Calculated properties

Cu₂SiS₃ (space group Cmc2₁), +2% uniaxial strain along [100], other dimensions held
functional: B3LYP
computed VBM–CBM gap: 2.70 eV
experiment: unstrained Cu2SiS3 (phase not stated): band gap = 2.56 eV

PbZn3Se3Te (space group Pmm2)
functional: AM05+U
computed VBM–CBM gap: 1.00 eV

V₂Te (space group I4/mmm)
functional: HSE
computed VBM–CBM gap: 0.00 eV

yavapaiite-type BaHfP₂O₈, +1.5% uniaxial strain along [001], other dimensions held
functional: HSE
computed VBM–CBM gap: 6.77 eV

Ba₂RuInO₆ (space group Fm3̄m)
functional: HSE
remark: not the ground state
computed VBM–CBM gap: 2.41 eV

ordered Sc₂Hf₀.₅Ti₀.₅Ir₃ (space group C2/m), -0.5% biaxial strain in the (100) plane
functional: HSE
computed VBM–CBM gap: 0.00 eV

NaLi₂Zr₃Rh₃Sn₃ (space group Imm2), at 12 GPa
functional: HSE
computed VBM–CBM gap: 1.95 eV

Al₃PAsSb (space group Cm)
functional: CAM-B3LYP
computed VBM–CBM gap: 4.30 eV

SnHgS₂ (space group P3m1)
functional: LDA (VWN)
computed VBM–CBM gap: 0.22 eV

TiRu₇ (space group Fm3̄m)
functional: GGA-PBEsol
computed VBM–CBM gap: 0.00 eV

ordered ZnSe₀.₅S₀.₂₅Te₀.₂₅ (space group Cm)
functional: GW (G0W0@r2SCAN)
computed VBM–CBM gap: 2.08 eV

SrSe (strontium selenide) (space group R3m)
functional: PBEsol+D3(BJ)
computed VBM–CBM gap: 2.25 eV
experiment: SrSe (NaCl type, Fm-3m): optical gap = 3.73 eV (300 K, absorption edge)

LiSi₂P₃ (space group Imm2), +0.75% shear strain between [001] and [100]
functional: HSE
computed VBM–CBM gap: 0.77 eV

Na₄OBr₂ (space group I4/mmm)
functional: optPBE-vdW
computed VBM–CBM gap: 2.05 eV

YMn2Ga2C (space group P4/mmm)
functional: PBEsol+SOC
computed VBM–CBM gap: 0.00 eV

2H-WS2 (space group P63/mmc), at 6 GPa
functional: r2SCAN+rVV10
computed VBM–CBM gap: 0.80 eV
experiment: WS2 (layered van der Waals crystal, P63/mmc): band gap = 1.4 eV (300 K, ionic liquid-gated ambipolar transistor transfer curves)